Computed values

Crystal, Space group, measured, Method, Remark, E_form [eV/atom]
HfSrSb₂S₂, "P4mm, tetragonal", -, r²SCAN, -, -1.15
PtFe, "Pm3̄m, cubic", "PtFe (P4/mmm): formation enthalpy -45.9 kJ/mol, or -0.238 eV per atom (give or take 0.02)", GGA-PBEsol, -, -0.01
W2Mo2S7Se, Pm, -, PBE+D3(BJ), -, -0.94
CoCu, "R3̄m, rhombohedral", -, MACE-MPA-0 (machine-learned potential), -, 0.13
Ni₆Fe₃BaP₅, "P6₃/mmc, hexagonal", -, GGA-PBE, -, -0.63
BaSO4, Cmcm, BaSO4 (Pnma): formation enthalpy -2.5448 eV/atom (298 K), WC, doubtful: it includes the strain energy of another functional's geometry, -2.30
NbVN₂, "Pmm2, orthorhombic", -, PET-OMAD-S (machine-learned potential), -, -1.31
Sn₂MnBa, "I4/mmm, tetragonal", -, PET-OMat-S (machine-learned potential), -, -0.21
In₃BP₂As₂, "Cm, monoclinic", -, PET-MAD-S 1.6 (machine-learned potential), -, -0.13
BaCuHfO4, I4mm, -, GGA-PBEsol, -, -2.38
KNbO2S, P4mm, -, MACE-MPA-0 (machine-learned potential), -, -2.04
Al₁₀MoTi₅, "P4mm, tetragonal", -, PET-OMat-S (machine-learned potential), -, -0.39
MnCr₃NbTa, "R3m, rhombohedral", -, LDA, doubtful: it includes the strain energy of another functional's geometry, -0.07
SnPbLi, "P6₃/mmc, hexagonal", -, r²SCAN, -, -0.10
Sn3SiO8, C2, -, GGA-PBE, doubtful: it includes the strain energy of another functional's geometry, -1.79
Nb₂TaN₃, "P6̄m2, hexagonal", -, GGA-PBE, -, -1.17